Computed values

Crystal  Space group  System  measured  Method  Remark  Result
CaGd3Si8  R32, rhombohedral  -  -  PBE+U  -  average volume per atom 21 Å3/atom
TiSn3S4Se4  P3m1  -1.5% biaxial strain in the (0001) plane  -  GLLB-SC  -  theoretical band gap 0.5 eV
tungsten phosphide  P-6m2, hexagonal  [11-20] axis strained uniaxially by +2%  unstrained WP (Pnma): volume = 14.39 Å³/atom (diffraction)  GGA-PBE  -  average volume per atom 15 Å3/atom
RbYCdN2  P222, orthorhombic  (100) in-plane biaxial strain of -1.2%  -  GGA-PBEsol  -  average electron effective mass 0.31 mₑ
GeSn2N4  Pm, monoclinic  -  -  GGA-PBEsol  -  ΔH_f 0.1 eV/atom
YTiO3  R-3c, rhombohedral  -  YTiO3 (Pnma): ordered moment = 0.753 μB (for Ti, 2 K, neutron powder diffraction)  GGA-PBEsol  -  density of states within about 0.2 eV of the Fermi energy 0.413 states/eV per atom; spin polarization ratio near the Fermi energy 67.44 %; highest spin magnetic moment among all atomic sites 0.733 Bohr magnetons
HfGe3O8  P2, monoclinic  -  -  MACE-MPA-0 (machine-learned potential)  -  ΔH_f -2.2 eV/atom
Hf3Ru3BiAs2  P3, trigonal  (0001) in-plane biaxial strain of +4.5%  -  GGA-PBEsol  -  length of lattice vector a 7.019 Å; cell length c 3.742 Å; theoretical density 12.46 g cm⁻³; nearest-neighbor distance averaged over all atoms 2.633 Å; minimum first-shell distance around As 2.529 Å; longest As bond length in the first coordination shell 2.784 Å
Pb6S5Se  P-3m1, trigonal  (0001) in-plane biaxial strain of +3%  -  GGA-PBE  -  ε_⊥ (normal to the (0001) plane) -3.022 %
cubic thorium oxide  -  +2% equibiaxial strain in (001), other strain components zero  unstrained ThO2 (Fm-3m): highest zone-centre phonon = 465.7 cm⁻¹ (Raman)  GGA-PBEsol  without LO-TO splitting  highest-frequency Γ mode without LO–TO splitting 442 cm-1
dicobalt silicide  P63/mmc, hexagonal  external pressure of 16 GPa  -  WC  -  density of states within about 0.2 eV of the Fermi energy 0.787 states/eV per atom
Sb2Se  P4/nmm  -  -  PBEsol+D3(BJ)  -  density of states within about 0.2 eV of the Fermi energy 0.432 states/eV per atom
GaAlBi2  P3m1, trigonal  -  -  WC  -  elastic stiffness c33 86.68 GPa; elastic stiffness c44 17.51 GPa; Poisson's ratio (Voigt–Reuss–Hill average) 0.286; polycrystalline longitudinal sound velocity 3.301 km s⁻¹; transverse acoustic velocity v_T in polycrystalline form 1.807 km s⁻¹; Debye temperature derived from elastic moduli 188.0 K
C15 HfZn2  Fd-3m  -  -  GGA-PBE  -  density of states within about 0.2 eV of the Fermi energy 1.111 states/eV per atom
germanium monoselenide  -  atomically thin sheet  -  HSE  -  CBM depth below vacuum 3.2 eV
EuCo3Ag2  P6/mmm, hexagonal  -  -  PET-OMat-S (machine-learned potential)  -  Hill shear modulus 47.13 GPa; Young's modulus (Voigt–Reuss–Hill average) 121.6 GPa; elastic stiffness c11 163.7 GPa; elastic stiffness c12 74.12 GPa; elastic stiffness c13 50.59 GPa; elastic stiffness c33 189.2 GPa
CdZnTe2  P3m1, trigonal  -  -  GGA-PBE  without LO-TO splitting  highest-frequency Γ mode without LO–TO splitting 164 cm-1
InCl  Cmcm  -  -  LDA  -  theoretical minimum vertical band gap 1.077 eV
TiSn2S6  P-3m1, trigonal  external pressure of 3 GPa  -  rev-vdW-DF2  -  length of lattice vector a 3.559 Å; cell length c 16.55 Å; theoretical density 4.368 g cm⁻³; nearest-neighbor distance averaged over all atoms 2.519 Å; average distance from the Ti site to its 6 nearest neighbors 2.453 Å
BaTa3O6  R3m, rhombohedral  -  -  GGA-PBE  -  density of states within about 0.2 eV of the Fermi energy 0.322 states/eV per atom
Ni  Fm-3m  -0.5% biaxial strain in the (111) plane  unstrained Ni (Fm-3m): saturation moment per atom = 0.6 μB (bulk)  GGA-PBEsol  -  net magnetization 0.6 μB/atom
nickel disilicide  Fm-3m, cubic  -  -  optB88-vdW  without LO-TO splitting  highest-frequency Γ mode without LO–TO splitting 300 cm-1
Ti5RuAlC3  R3m  -  -  LDA  -  length of lattice vector a 2.995 Å; cell length c 46.69 Å; theoretical density 5.539 g cm⁻³; nearest-neighbor distance averaged over all atoms 2.205 Å; minimum first-shell distance around Al 2.832 Å; longest Al bond length in the first coordination shell 2.995 Å
wurtzite zinc(II) selenide  -  +3% equibiaxial strain in (0001), other strain components zero  -  GGA-PBEsol  -  lowest zone-center optical phonon frequency (negative if imaginary) 49.54 cm-1
HfWO5  Pc, monoclinic  -  -  PET-MAD-S 1.6 (machine-learned potential)  -  Hill shear modulus 51.26 GPa; Young's modulus (Voigt–Reuss–Hill average) 130.6 GPa
SiGe  R-3m, rhombohedral  (10-10) in-plane biaxial strain of +2%  -  LDA  -  lowest zone-center optical phonon frequency (negative if imaginary) 85.69 cm-1
Sn5GeSi4  Imm2  -  -  PET-MAD-S 1.6 (machine-learned potential)  -  ΔH_f 0.1 eV/atom
Co3PdNi3  R3, rhombohedral  -  -  GGA-PBEsol  -  length of lattice vector a 6.609 Å; cell length c 6.132 Å; theoretical density 9.864 g cm⁻³; nearest-neighbor distance averaged over all atoms 2.432 Å
W3O5Se4  Amm2, orthorhombic  -  -  rev-vdW-DF2  -  longest W bond length in the first coordination shell 1.956 Å
Sn2CdO3  Cmm2, orthorhombic  in the Sn2CuO3 lattice  -  PBE+D3(BJ)  -  nearest-neighbor distance averaged over all atoms 2.190 Å; average distance from the Cd site to its 4 nearest neighbors 2.256 Å
SrMg4Ti  P-6m2, hexagonal  -  -  LDA  doubtful  net magnetization 0.2 μB/atom
bcc Fe  Im-3m  -  volume = 11.84 Å³/atom (diffraction)  GGA-PBEsol  -  average volume per atom 11 Å3/atom